- monoclinic In5GaAl4Sb10 in Pm: PET-OMAD-S (machine-learned potential) volume per atom 31.7 Å³ per atom
- cubic CsPbBr3 in Pm-3m: DFT (PBEsol) volume per atom 40.4 Å³ per atom; vs experiment: volume 40.45 Å³/atom (diffraction)
- monoclinic Ge2BiSb3Te8 in Cm: rev-vdW-DF2 volume per atom 31.5 Å³ per atom
- tetragonal SrTiO3 in I4/mcm: MACE-MPA-0+D3(BJ) (machine-learned potential) volume per atom 12.0 Å³ per atom; vs experiment: volume 11.84 Å³/atom (diffraction)
- monoclinic CoNiGeSi in P2_1/m: DFT (PBE) volume per atom 12.8 Å³ per atom
- trigonal Cs3Sn2PbI9 in P-3m1: DFT (PBEsol) volume per atom 47.0 Å³ per atom
- CaHgP in P-62m: DFT (PBEsol) volume per atom 21.9 Å³ per atom
- rhombohedral ScInN2 in R-3m: DFT (PBEsol) volume per atom 11.9 Å³ per atom
- monoclinic Ge3Si3P4As2 in Cm: SevenNet-0+D3(BJ) (machine-learned potential) volume per atom 21.0 Å³ per atom
- cubic ScAl3N4 in Pm-3m: DFT-LDA volume per atom 8.9 Å³ per atom
- orthorhombic InGa3As4 in Amm2: DFT (r2SCAN) volume per atom 24.2 Å³ per atom
- tetragonal Ti4CS in I-4m2: DFT (PBE) volume per atom 15.5 Å³ per atom